At the HSE06 level, Hf3Sb (space group I-4, No. 82) (remark: doubtful: it includes the strain energy of another functional's geometry) shows an energy of formation of -0.47 eV per atom.

At the r2SCAN level, Au2Pd2Ni3La2 (space group Fmm2, No. 42) shows a density of states within about 0.4 eV of the Fermi level of 0.596 states/eV per atom.

According to LDA, the (010) face of GaCu2AgS4 (space group Pmn2_1, No. 31) (t_film = 12.7 Å) has a work function of 5.84 eV.

According to HSE06, Ni2RhNb (space group Pmmn, No. 59) has a density of states within about 0.2 eV of the Fermi level of 0.294 states/eV per atom.

According to LDA, a neutral Ni-on-Sc antisite in Sc2NiAl8 (space group P4/mmm) (44-atom cell) has a density of states within about 0.4 eV of the Fermi level of 0.344 states/eV per atom.

At the r2SCAN level, Ga at the Si position (next to 6 Ti and 3 Zr) in TiZrSi (space group P31m, No. 157) (1 out of 9) shows a density of states within about 0.4 eV of the Fermi level of 0.755 states/eV per atom.

According to PBEsol, Ir at the Ca position (10-fold site) in Ca3SiO (space group Imma, No. 74) (1 out of 18) (remark: doubtful) has a substitution energy of 3.91 eV.

At the AM05+U level, RhNdSi3 (space group I4mm, No. 107) shows a density of states within about 0.4 eV of the Fermi level of 0.315 states/eV per atom, a spin polarisation near the Fermi level of 2.71 % and a largest spin moment on one atom of 2.892 μB.

According to HISS, LaH2Cl (space group R-3m) has a calculated smallest direct gap of 3.966 eV and a hole mass (harmonic mean over directions) of 0.417 m_e.

According to r2SCAN+rVV10, a neutral vacant S site in ZnCu2GeS2Se2 (space group Fmm2, No. 42) (32-site supercell) has a calculated widest gap near the Fermi level of 0.461 eV and a calculated gap between filled and empty levels of 0.461 eV. When ZnCu2GeS2Se2 (alloy, I-4) is measured, the band gap is 1.69 eV (film, external quantum efficiency edge).

At the SOGGA level, MnAu2Al (space group P63/mmc) shows a density of states within about 0.4 eV of the Fermi level of 0.369 states/eV per atom, a spin polarisation near the Fermi level of -24.89 % and a largest spin moment on one atom of 4.004 μB.

At the PBEsol level, the (001) face of ZnNi8Si2 (space group Immm, No. 71) (t_film = 10.6 Å) shows a surface energy of 2.58 J/m².

According to r2SCAN+rVV10, the (010) face of SnBa2Ge (space group Amm2, No. 38) (t_film = 7.7 Å) (remark: doubtful: it includes the strain energy of another functional's geometry) has a surface energy of 0.92 J/m².

At the vdW-DF2 level, Co6TiP4 (space group P-6m2, No. 187) shows a density of states within about 0.4 eV of the Fermi level of 0.830 states/eV per atom.

At the r2SCAN level, the (101) surface of Nb2Rh (space group I4/mcm) (6.0 Å film) shows a work function of 4.28 eV.

According to PBEsol, AlPtRuMo5 (space group Pmm2, No. 25) has a density of states within about 0.4 eV of the Fermi level of 0.616 states/eV per atom.

At the r2SCAN+D3(BJ)-ATM+SOC level, the (100) surface of Ti4TaN4 (space group I4/m) (13.3 Å film) shows a density of states within about 0.2 eV of the Fermi level of 0.461 states/eV per atom.

According to PET-OMat-S (machine-learned potential), Pt3PdCo4 (space group Cm, No. 8) has an elastic Debye temperature of 310.4 K.

According to N12, Sc8CoAu5Cu2 (space group I4/mmm) (remark: doubtful: it includes the strain energy of another functional's geometry) has an energy of formation of -0.49 eV per atom.

According to r2SCAN+SOC, the (010) face of BiCuBaSe3 (space group P2_1/m, No. 11) (t_film = 8.3 Å) (remark: doubtful: it includes the strain energy of another functional's geometry) has a surface energy of 0.41 J/m².

According to r2SCAN, the (110) face of AlLa5Mg4 (space group P4/mmm, No. 123) (t_film = 5.5 Å) has a density of states within about 0.2 eV of the Fermi level of 1.379 states/eV per atom.

At the LDA level, Bi at the Si position (site 1 of 2) in SiSe2 (space group P2_1/c, No. 14) (1 out of 8) (remark: doubtful: it includes the strain energy of another functional's geometry) shows a substitution energy of 1.39 eV.

According to PBEsol, the (110) face of Rh4RuHf5 (space group P4/mmm, No. 123) (t_film = 7.0 Å) has a density of states within about 0.2 eV of the Fermi level of 0.577 states/eV per atom.

At the HSE06 level, the (101) face of IrRu2Si3 (space group P4/mmm, No. 123) (t_film = 8.4 Å) shows a density of states within about 0.2 eV of the Fermi level of 0.303 states/eV per atom.